1. CdI2-type HfS$_2$, +2% uniaxial deformation along [0001]: HSE06+D3 theoretical band gap 1.97 eV [experiment: unstrained HfS2 (P-3m1): band gap = 2.02 eV (300 K, transmittance and thermoreflectance)]
2. Ga3Al2P4As (R3m), +1.5% biaxial strain in the (0001) plane: MS1 theoretical band gap 1.69 eV
3. H4 O2 S1 Se1 Si2 (Pc): HSE06+D3 theoretical band gap 4.33 eV
4. C$_2$H$_2$N$_2$S (Pnma), under an applied pressure of 8 GPa: PBE0 theoretical band gap 3.53 eV
5. Ir1 Si1 Zr1 (Pnma): HSE06 theoretical band gap 0.00 eV [experiment: band gap = 0 eV (a metal, no gap)]
6. C$_{12}$H$_6$Se$_6$ (C2/c), under an applied pressure of 4 GPa: RS-DDH theoretical band gap 1.54 eV
7. Au2 In1 Sb1 (P2$_1$/m), ordered P21/m structure with 60% unlike-atom pairs: PBEsol theoretical band gap 0.00 eV
8. As4 Nb3 Se4 Ta1 (C2), under an applied pressure of 10 GPa: HSE06 theoretical band gap 0.00 eV